First-principles data

Task: estimate the r2SCAN result for Rh$_{2}$TcTi$_{3}$ (space group P4/mmm, no. 123).
Answer: formation enthalpy -0.8 eV per atom

Task: estimate the HSE06 result for Zr$_{2}$ZnLi$_{2}$N$_{4}$ (space group Pm, no. 6).
Answer: formation enthalpy -1.1 eV per atom

Q: What does r²SCAN+rVV10 give for Sc$_{7}$Te$_{10}$ (space group P2$_{1}$/m, no. 11)?
A: The formation enthalpy is -1.4 eV per atom.

Q: What does r2SCAN give for Rh2Mo3O12 (space group R-3)?
A: The formation enthalpy is -1.7 eV per atom.

Q: What does r²SCAN+rVV10 give for In3N2 (space group P3m1)?
A: The formation enthalpy is -0.1 eV per atom.

Q: What does r²SCAN0 give for Zn$_{6}$Ba$_{5}$Li$_{5}$K$_{6}$RbGeF$_{36}$ (space group Cm, no. 8)?
A: The formation enthalpy is -3.3 eV per atom.

Task: estimate the r²SCAN+U result for Cu$_{2}$O$_{3}$ (space group Fdd2, no. 43) (treated as non-magnetic).
Answer: formation enthalpy -0.5 eV per atom

Q: What does PBE0 give for BeSr$_{6}$Ba$_{23}$O$_{30}$ (space group P1, no. 1)?
A: The formation enthalpy is -2.6 eV per atom.

Q: What does r2SCAN give for BaMg2(AsO4)2 (space group R-3)?
A: The formation enthalpy is -2.4 eV per atom.

Q: What does r²SCAN+rVV10 give for GaZn$_{12}$Cs$_{7}$Se$_{16}$ (space group P1, no. 1)?
A: The formation enthalpy is -1.0 eV per atom.

Task: estimate the r²SCAN+U result for CuYO$_{2}$ (space group I4/mmm, no. 139).
Answer: formation enthalpy -2.4 eV per atom

In experiments on PbSrO3 (Pnma), the formation enthalpy is -949.4 kJ/mol, or -1.968 eV/atom (powder, 298.15 K, isoperibol solution calorimetry in 6M HCl).
Q: What does r2SCAN give for PbSrO$_{3}$ (space group R$\bar{3}$c, no. 167)?
A: The formation enthalpy is -1.9 eV per atom.

Q: What does r²SCAN+rVV10 give for BiAc$_{2}$LaO$_{4}$Te$_{2}$ (space group Cm, no. 8)?
A: The formation enthalpy is -2.7 eV per atom.

Task: estimate the HSE06 result for Tb(SH)3 (space group P63/m).
Answer: formation enthalpy -0.9 eV per atom

Q: What does r2SCAN give for Al$_{5}$BeZn$_{5}$Mg$_{4}$Li$_{4}$NaTe$_{20}$ (space group I$\bar{4}$, no. 82)?
A: The formation enthalpy is -0.8 eV per atom.

Task: estimate the r2SCAN result for SnPd$_{2}$Ba (space group Pnma, no. 62).
Answer: formation enthalpy -0.7 eV per atom